Crystal; Symmetry; Case; Method; Remark; Result; experiment
OP2Zr2; No. 12; (100) plane strained biaxially by -3%, remaining dimensions unchanged; HSE06; -; "near-Fermi-level density of states (DOS, window half-width ≈ 0.2 eV) 0.112 states/eV per atom; energy difference ΔE with respect to the unstrained lattice 29.56 meV/atom; ⟨σ_∥⟩ (tension positive) -9.042 GPa"; -
MgO6Sc2Si; No. 148; -; HSE06; -; m_e* 1.60 m0; -
CaWO4; I41/a; at 3 GPa; MS2; -; computed E_g^dir 4.488 eV; -
HgPb2Se6Sn3; No. 12; -; r2SCAN; -; mean atomic volume 28.2 Å3/atom; -
Al5Ba; No. 191; with the lattice vectors of BaGa5; HSE06; -; computed E_gap 0.00 eV; -
D022 MoNi3; -; -; PBEsol+DMFT; -; "largest lasting magnetic moment of any d shell in the paramagnetic regime 0.218 μ_B; highest instantaneous on-site magnetic moment of the d electrons 1.801 μ_B; quasi-particle mass in units of the bare band mass 1.313"; -
ordered Cs1.5Rb0.5LiP; No. 6; +3% strain applied along the [100] axis; r2SCAN; -; computed E_g^dir 1.375 eV; -
Mg2Hg2Se3Te; P3m1; +1% biaxial strain in the (0001) plane; r2SCAN; -; computed E_g^dir 0.390 eV; -
LaScPt2Ge2; P-3m1; -; PBEsol; -; softest optical mode frequency at q = 0 (negative if unstable) 56.02 cm-1; -
CaNi2P2; No. 139; -; PBEsol; -; "mass per unit volume 5.264 g cm⁻³; average distance from each atom to its closest neighbor 2.399 Å; cell parameter a 3.865 Å; unit-cell parameter c 9.266 Å; average distance from the Ca site to its 16 nearest neighbors 2.991 Å"; a = 3.916, c = 9.363 Å
InLa; No. 74; -; PBEsol; -; electrical resistivity at 300 K 28.1 μΩ cm; -
V8Pd; I4/mmm; -; MS-PBEl; -; near-Fermi-level density of states (DOS, window half-width ≈ 0.2 eV) 1.034 states/eV per atom; -
Au4V; No. 139; -1.5% biaxial strain parallel to (001); LDA (VWN); -; computed E_gap 0.00 eV; -
InLi2SScSe3; No. 1; -; r2SCAN; -; mean atomic volume 25.5 Å3/atom; -
ordered Sn0.125Ge0.125Si0.75; No. 111; -; PET-OMAD-S (machine-learned potential); -; E_form 0.07 eV per atom; -
Nb3Ni2; No. 139; -; r²SCAN+rVV10; -; mean atomic volume 14.7 Å3/atom; -
Co3Ge; No. 221; -; PBEsol+SOC; -; "near-Fermi-level density of states (DOS, window half-width ≈ 0.2 eV) 1.667 states/eV per atom; largest single-site spin moment (m_max) 1.068 μ_B; magnitude of the largest atomic orbital magnetic moment 0.081 μ_B"; -
BLaN2; No. 166; -; TASK; -; m_e* 1.72 m0; -
AsPS6Sr2; No. 146; -; rVV10; -; m_e* 0.86 m0; -
Cu2Ir; No. 189; -; PBEsol; -; "elastic stiffness coefficient c33 432.4 GPa; elastic stiffness coefficient c44 12.02 GPa; Poisson's ratio (Voigt–Reuss–Hill average) 0.426"; -
BaMgS2O8; R-3; -; r2SCAN; -; computed E_g^dir 7.069 eV; -
zeta′-Au5Sn; -; +1.5% strain applied along the [0001] axis; LDA; doubtful: the k-mesh, or the interpolation on it, may be too coarse; "energy difference ΔE with respect to the unstrained lattice 2.031 meV/atom; σ (uniaxial, tension positive) 2.497 GPa"; -
BaLaSc2O6; Fm-3m; -; HSE06; without LO-TO splitting; highest Γ-point phonon frequency 763 cm-1; -
chalcopyrite zinc germanium diarsenide; -; +1.2% biaxial strain parallel to (001); r2SCAN; -; strain perpendicular to the (001) plane -1.104 %; -
calcium hexafluoroplumbate(IV); No. 148; -; PBEsol; doubtful; direction-averaged hole mass m_h (harmonic mean) 8.496 m0; -
Cs2PdSe2; No. 71; -; HSE06; -; E_form -1.04 eV per atom; -
Ag2IrTi; No. 123; -; HSE06; -; computed E_gap 0.00 eV; -
C11b PdTi2; -; (110) plane strained biaxially by +1.5%, remaining dimensions unchanged; r²SCAN+rVV10; -; "near-Fermi-level density of states (DOS, window half-width ≈ 0.2 eV) 0.610 states/eV per atom; Fermi-surface average of v_F 4.314 10⁵ m/s"; -
magnesium aluminium oxide spinel; No. 227; -0.8% biaxial strain parallel to (111); r2SCAN; -; "energy difference ΔE with respect to the unstrained lattice 1.924 meV/atom; ⟨σ_∥⟩ (tension positive) -3.800 GPa"; -
calcium ruthenium trioxide; No. 63; -; MGGAC; doubtful: a missing or small moment may come from starting with too little spin, or none; near-Fermi-level density of states (DOS, window half-width ≈ 0.4 eV) 0.591 states/eV per atom; -
BaPtZn2; No. 166; -; PBEsol; -; Debye temperature derived from elastic moduli 173.8 K; -
ordered MgS0.6Se0.2Te0.2; No. 44; -; PBEsol; -; static dielectric constant 7.3; -